Calculated properties

compound & space group & case & expt. & functional & remark & result \\
\hline
CaPb$_3$ & #221 & -1% (001) biaxial strain & unstrained CaPb3 (L1_2, Pm-3m): band gap = 0 eV (a metal, no gap) & PBEsol & - & calculated bandgap energy 0.00 eV \\
ZrSe$_2$ & - & freestanding sheet & - & LDA & - & E$_{vac}$ − E$_{CBM}$ 5.41 eV \\
Cd2YPt & Cmcm & - & - & PBEsol & - & bulk modulus B$_0$ 96 GPa \\
Cd$_2$Sn$_2$PSb$_3$ & #5 & - & - & MACE-MPA-0+D3(BJ) (machine-learned potential) & - & lowest q = 0 optical phonon frequency ν$_{opt}$ (minus sign if imaginary) 20.15 cm⁻¹ \\
Sc$_3$CoPt$_2$ & #123 & +1.5% biaxial strain parallel to (001), zero out-of-plane strain & - & PBEsol & - & mean nearest-neighbour (NN) spacing 2.791 Å; shortest Sc–X distance (X in the first shell) 2.760 Å; longest center-to-vertex distance in the Sc coordination polyhedron 3.271 Å \\
IrGe & #62 & - & band gap = 0 eV (a metal, no gap) & HSEsol & - & calculated bandgap energy 0.00 eV \\
ZnZr$_4$In$_5$ & #123 & - & - & rev-vdW-DF2 & doubtful: it includes the strain energy of another functional's geometry & enthalpy of formation -0.22 eV atom⁻¹ \\
NaGaSe$_2$ & #72 & - & - & r2SCAN+D3(BJ) & - & enthalpy of formation -1.02 eV atom⁻¹ \\
CaLa$_2$CoO$_6$ & #148 & - & - & PBEsol & - & calculated bandgap energy 0.00 eV \\
Sn$_3$S & #25 & - & - & LDA & doubtful: the k-mesh, or the interpolation on it, may be too coarse & electronic density of states near the Fermi level (within about 0.2 eV) 0.400 states/eV per atom; Fermi velocity averaged over the Fermi surface 7.236 10⁵ m/s \\
HfNbSi4C6 & Cm & - & - & MACE-MPA-0 (machine-learned potential) & without LO-TO splitting & highest Γ-point phonon frequency 585 cm⁻¹ \\
double perovskite Cs$_2$NaYbCl$_6$ & - & -2.4% (001) biaxial strain & - & rSCAN & - & electron band mass 1.19 m_e \\
TiTa$_2$CrN$_4$ & #160 & - & - & PET-OMat-S (machine-learned potential) & without LO-TO splitting & highest Γ-point phonon frequency 569 cm⁻¹ \\
Cd$_2$GeSiP$_4$ & #82 & using the Pb$_2$GeSiP$_4$ cell parameters & - & LDA & - & electronic density of states near the Fermi level (within about 0.2 eV) 0.171 states/eV per atom \\
Ba$_2$MgMoO$_6$ & #225 & - & - & PBEsol & - & mean atomic volume 13.0 Å³/atom \\
BaPdGa6 & P4/mmm & +2% biaxial strain in the (001) plane & - & LDA & - & calculated bandgap energy 0.00 eV \\
Ba$_2$MnS$_3$ & #62 & using the Ba$_2$ZnS$_3$ cell parameters & - & r2SCAN+rVV10 & - & magnetic moment 0.83 μB/atom \\
ScPt$_6$Ga & #123 & - & - & PBEsol & - & mean atomic volume 15.1 Å³/atom \\
Pb4Zn4Se7Te & P3m1 & - & - & rSCAN & doubtful: the gap is so narrow that the bands may be crossed or inverted & calculated E$_g$ (direct) 0.643 eV \\
MgLa$_2$CoAu & #123 & - & - & AM05 & - & mean atomic volume 24.8 Å³/atom \\
CuAl$_6$ & #139 & -0.75% (001) biaxial strain & - & EAM (force field) & - & energy relative to the unstrained structure 0.650 meV per atom; mean in-plane stress (negative in compression) -0.926 GPa \\
NaRhBr$_6$ & #148 & - & - & PBEsol+DMFT & - & calculated bandgap energy 0.00 eV \\
Ni3AuIn2 & P6/mmm & -0.8% biaxial strain in the (0001) plane & - & r2SCAN & - & lattice parameter along the a axis 5.100 Å; cell parameter along the c axis 4.388 Å; mass per unit volume 10.12 g/cc; mean nearest-neighbour (NN) spacing 2.581 Å; shortest Au–X distance (X in the first shell) 2.550 Å; longest center-to-vertex distance in the Au coordination polyhedron 2.550 Å \\
Al3Ga3S6TeSe2 & Cm & - & - & HSE06 & - & calculated bandgap energy 1.60 eV \\
CuSnCl$_3$ & #6 & - & - & MACE-MPA-0 (machine-learned potential) & - & bulk modulus B$_0$ 9 GPa \\
anhydrous copper nitroprusside (FeCuC$_5$N$_6$O) & - & -0.8% (110) biaxial strain & - & r2SCAN & - & magnetic moment 0.07 μB/atom \\
HfPtS4 & P1 & at 3 GPa & - & HSE06+D3(BJ) & - & calculated E$_g$ (direct) 1.467 eV \\
V$_2$O$_5$ & #55 & - & - & r2SCAN & - & electron band mass 1.01 m_e \\
CsVAs$_2$O$_7$ & #5 & - & - & PBEsol & - & magnetic moment 0.18 μB/atom \\
MnAu$_5$Ag$_2$ & #139 & - & - & HSE06 & doubtful: it includes the strain energy of another functional's geometry & enthalpy of formation -0.15 eV atom⁻¹ \\
Ba$_4$SnGe$_3$O$_{12}$ & #1 & +2% (001) biaxial strain & - & HSE06 & - & mean atomic volume 17.9 Å³/atom \\
pyrite-type GeN2 & Pa-3 & -0.5% biaxial strain in the (001) plane & - & HSEsol & - & calculated E$_g$ (direct) 4.429 eV \\